formula	space group	case	method	remark	result	experiment
Sc2GaN3	#164	-	SevenNet-l3i5 (machine-learned potential)	without LO-TO splitting	maximum zone-center phonon frequency (no LO-TO splitting) 659 cm-1	-
LaSnAlTiO6	#216	-	MACE-MPA-0 (machine-learned potential)	without LO-TO splitting	maximum zone-center phonon frequency (no LO-TO splitting) 769 cm-1	-
Ga2AlAs2Sb	#119	-	PET-MAD-S 1.6 (machine-learned potential)	-	enthalpy of formation -0.4 eV per atom	-
ordered Mo0.75W0.25S2	#44	-	DFT (LDA)	doubtful: it includes the strain energy of another functional's geometry	enthalpy of formation -1.1 eV per atom	-
Ag2Cd	#139	-1.5% equibiaxial strain in (001)	vdW-DF-cx	-	N(E) within ~0.2 eV of EF 0.287 states/eV per atom; avg. in-plane stress (+ = tension) -1.081 GPa	-
Ir2ZnSi2	#164	-	DFT-PBE	-	calculated Eg 0.0 eV	-
H	I4/mmm	-2.4% uniaxial strain along [001]	GW (G₀W₀@LDA)	-	calculated smallest valence-to-conduction band gap at the same k-point 15.20 eV	H2 (solid, P63/mmc): optical gap = 10.9 eV (electronic excitation threshold at zero pressure)
cubic Ba2YTaO6	-	uniaxial strain ∥ [110]: -1%	DFT-PBE	-	strain-induced change in total energy 0.968 meV/atom; tension-positive uniaxial stress -1.883 GPa	-
InSb3SeTe5	#8	-	PBE+D3(BJ)	-	enthalpy of formation -0.1 eV per atom	-
Ni2NH	#115	same cell size and shape as Ni2NF	DFT-PBEsol	-	average nearest-neighbor distance ⟨dNN⟩ 1.898 angstrom; average nearest-neighbor distance at the 4-coordinate H site 2.006 angstrom	-
cubic BaZrO3	Pm-3m	started as R3m	DFT-PBE	without LO-TO splitting	maximum zone-center phonon frequency (no LO-TO splitting) 468 cm-1	highest zone-centre phonon = 516 cm⁻¹ (cubic perovskite, single crystal, infrared reflectivity with Kramers-Kronig analysis)
Ga2AlBN4	#8	-	AM05	-	calculated smallest valence-to-conduction band gap at the same k-point 2.851 eV	-